crystal & symmetry & system & observed & theory & remark & result \\
\hline
yttrium orthotantalate & P2$_{1}$ & +2.4% biaxial strain in the (001) plane, other dimensions held & - & PBE & doubtful: it includes the strain energy of another functional's geometry & E$_{strain}$ -2.902 meV per atom \\
PbSnO2S & P4/mmm & at 3 GPa & - & PBEsol & - & volume 16 A^3/atom \\
titanium(III) nitride & P6$_{3}$/mmc & - & TiN (Fm-3m): volume = 9.51 Å³/atom (diffraction) & MACE-MPA-0 (machine-learned potential) & - & volume 9 A^3/atom \\
tetragonal tungstia & P4/ncc & - & volume = 13.74 Å³/atom (diffraction) & r2SCAN & - & volume 14 A^3/atom \\
NaTlZn2H6 & P4/mmm & at 5 GPa & - & LDA & - & density of states N(E) averaged over approximately E$_{F}$ ± 0.2 eV 0.083 states/eV per atom \\
fluorite-type strontium dichloride & Fm$\bar{3}$m & +2% biaxial strain in the (001) plane & - & PBEsol & - & orientationally averaged effective hole mass (harmonic average) 0.998 m₀; E$_{strain}$ 5.367 meV per atom; mean in-plane stress σ$_{∥}$ (positive = tensile) 1.548 GPa \\
CoFe & R$\bar{3}$m & started as CuPt type & - & PET-OMat-S (machine-learned potential) & - & ΔH$_{f}$ 0.1 eV/atom \\
TiMoN$_{2}$ & P6$_{3}$/mmc & -2% biaxial strain in the (0001) plane & - & MACE-MPA-0 (machine-learned potential) & - & volume 10 A^3/atom \\
Pb$_{2}$InSbO$_{6}$ & P4/mmm & - & - & r2SCAN & - & calculated energy band gap 1.0 eV \\
marcasite-type RuP2 & Pnnm & - & - & r2SCAN & - & effective mass of electrons 0.69 m₀ \\
TaW$_{2}$Mo$_{3}$C$_{6}$ & P3m1 & +1.5% biaxial strain in the (0001) plane & - & r2SCAN & - & strain perpendicular to the (0001) plane -0.533 % \\
PbHfS$_{3}$ & Pm$\bar{3}$m & - & PbHfS3 (orthorhombic, Pnma): density = 6.84 g/cm³ (X-ray density) & r2SCAN & - & ρ 6.641 g/cc; mean nearest-neighbor separation 2.674 Å; length of lattice vector a 4.939 Å; avg. NN distance at the Hf site (6 neighbors) 2.470 Å \\
SrAl$_{2}$HfO$_{6}$ & R32 & at 1.5 GPa & - & RPBE & - & volume 11 A^3/atom \\
AlGa3O6 & Cm & +1% biaxial strain in the (010) plane & Al0.5Ga1.5O3 (alloy, monoclinic beta, C2/m): band gap = 5.15 eV (film, XPS energy loss onset) & PBE+D3(BJ) & - & calculated energy band gap 2.6 eV \\
CaSc$_{2}$NbO$_{6}$ & R32 & - & - & vdW-DF-cx & - & density of states N(E) averaged over approximately E$_{F}$ ± 0.2 eV 0.436 states/eV per atom \\
titanium(IV) oxide-II & - & +1% biaxial strain in the (010) plane & unstrained TiO2 (anatase, I41/amd): smallest direct gap = 3.98 eV (experiment quoted from earlier work) & PBEsol & - & calculated min. direct gap 2.549 eV \\
Mg$_{3}$CoF$_{8}$ & Cmmm & +2% biaxial strain in the (100) plane & - & PBEsol & - & calculated energy band gap 0.5 eV \\
iridium & - & - & shear modulus = 210 GPa (fcc, 293 K), Young's modulus = 524 GPa (bulk value), C11 = 600 GPa (single crystal, 294 K), C12 = 242 GPa (single crystal, 300 K) & PW91 & - & density of states N(E) averaged over approximately E$_{F}$ ± 0.2 eV 0.966 states/eV per atom; average band velocity magnitude at E$_{F}$ 7.623 10⁵ m/s; isotropic shear modulus μ (Hill approximation) 203.7 GPa; Young's modulus (Voigt–Reuss–Hill average) 510.4 GPa; elastic constant C$_{11}$ 547.4 GPa; elastic constant C$_{12}$ 242.8 GPa \\
hexagonal GST225 & - & - & optical gap = 0.5 eV (hexagonal) & HSE06@PBE & - & calculated min. direct gap 0.485 eV \\
Ti$_{8}$CN$_{3}$ & C222 & +3.6% biaxial strain in the (001) plane, other dimensions held & - & r2SCAN & - & mean nearest-neighbor separation 2.099 Å; d$_{min}$(C–first shell) 2.112 Å; maximum first-shell bond length around carbon 2.132 Å \\
In2MnSnTe4 & I-42m & +1.6% biaxial strain in the (001) plane & - & HSE06 & - & magnetic moment 0.0 Bohr magnetons per atom \\
diarsenic triselenide & C2/m & - & volume = 23.13 Å³/atom (diffraction) & PBE+D3(BJ) & - & volume 23 A^3/atom \\
Co$_{3}$PtNi$_{3}$ & R3m & +1% uniaxial strain along [0001] & - & EAM (force field) & - & E$_{strain}$ 0.824 meV per atom; tension-positive uniaxial stress 2.291 GPa \\
BeSiCO & Amm2 & - & - & PBE+D3 & - & orientationally averaged effective hole mass (harmonic average) 0.823 m₀ \\